We ran r²SCAN on Zr3Pd4As4 (I-42m) (on the lattice of Zr3Pd4Sb4) and found that its frequency of the lowest Γ-point optical mode (negative values denote imaginary frequencies) is 80.59 cm-1. When ordered AuBr1.5Cl0.5 (Pm) (at 4 GPa) is calculated with r²SCAN+D3(BJ), the V/N is 23 Å³ per atom. When ordered Sn0.75Si0.25O2 (P-4m2) (at 2.5 GPa) is calculated with GGA-PBEsol (remark: without LO-TO splitting), the highest Γ-point phonon frequency is 843 cm-1. We ran optB88-vdW on Sr2RuH6 (Fm-3m) (remark: doubtful) and found that its hole effective mass (harmonic mean over directions) is 6.589 m_e. We ran GGA-PBEsol on Be2Cd2S3Te (R3m) and found that its formation energy from the elements is -0.6 eV per atom. We ran TM on BaCo2Sb2 (I4/mmm) and found that its formation energy from the elements is -0.4 eV per atom. We ran r²SCAN+D3(BJ)-ATM on BaHSCl (P63mc) and found that its formation energy from the elements is -1.8 eV per atom. When Zr2AgZn (Pmm2) is calculated with PET-MAD-S 1.6 (machine-learned potential) (remark: without LO-TO splitting), the highest Γ-point phonon frequency is 199 cm-1. When Ba2CaPbSe4 (P2/m) is calculated with r²SCAN+rVV10 (remark: doubtful), the hole effective mass (harmonic mean over directions) is 0.594 m_e. When YIn3 (I4/mmm) is calculated with HSE, the calculated band-gap energy is 0.0 eV. When YIn3 (Pm-3m) is measured, the band gap is 0 eV (a metal, no gap). We ran HSE on Rh3NiGa2 (P-3m1) (+1.5% shear strain between [0001] and [11-20]) and found that its N(E) within ~0.2 eV of EF is 0.182 states/eV per atom, its spin polarization ratio near the Fermi energy is -14.99 %, its maximum local spin moment is 1.383 μ_B, its strain-induced change in total energy is 0.852 meV/atom and its shear stress is 1.353 GPa. When Ga4PAsSb2 (Pmm2) is calculated with LDA, the isotropic shear modulus μ (Hill approximation) is 40.32 GPa, the Young's modulus (Voigt–Reuss–Hill average) is 100.7 GPa, the νH is 0.249, the empirical Vickers hardness estimate is 6.088 GPa and the longitudinal wave speed cL in a polycrystal is 4.730 km/s.